We ran HSE06 on CoNi2Se4 in C2/m and found that its calculated bandgap is 0.00 eV.
When nickeline (NiAs) is calculated with LDA (remark: without LO-TO splitting), the highest optical phonon frequency at Γ is 297 cm⁻¹.
When CBrN in R3m, #160 is calculated with LDA, the hole effective mass (harmonic mean over directions) is 1.327 mₑ, the Hill-averaged shear modulus G$_H$ is 9.02 GPa, the Hill-averaged Young's modulus is 23.20 GPa, the elastic constant C$_{11}$ is 18.26 GPa and the elastic constant C$_{12}$ is 7.46 GPa.
We ran M11 on La$_3$Y$_2$AlO$_9$ in P3m1, #156 and found that its calculated E$_g$ (direct) is 9.745 eV.
When CaSiN2 (Pbca) is measured, the volume is 12.11 Å³/atom (150 K, diffraction). We ran HSE06 on CaSiN$_2$ in P4/nmm, #129 and found that its V/N is 11.4 A^3/atom.
When Mo$_2$Ru$_3$ in P3m1, #156 is calculated with r²SCAN, the heat of formation is 0.10 eV per atom.
When TaAg2Al5 in I4/mmm is calculated with EAM (force field), the lowest ω$_{opt}$(Γ) (< 0 if imaginary) is 62.77 cm⁻¹.
When VPtAl in P63/mmc (spins ferromagnetic) is calculated with r²SCAN (remark: doubtful), the V/N is 14.9 A^3/atom.
When H2Hg2O3 in P-3m1 is calculated with r2SCAN+D3(BJ), the heat of formation is -0.58 eV per atom.
We ran PET-OMat-S (machine-learned potential) on Be2Mg3Se2Te3 in R3m and found that its bulk modulus B$_0$ is 43 GPa.
When CsNiIrCl$_6$ in P312, #149 is calculated with PBEsol+SOC, the largest on-site spin moment is 1.400 μB and the maximum magnitude of the site-projected orbital moment is 0.125 μB.
We ran PET-OMat-S (machine-learned potential) on In$_2$Al$_5$As$_4$Sb$_3$ in R3m, #160 and found that its bulk modulus B$_0$ is 52 GPa.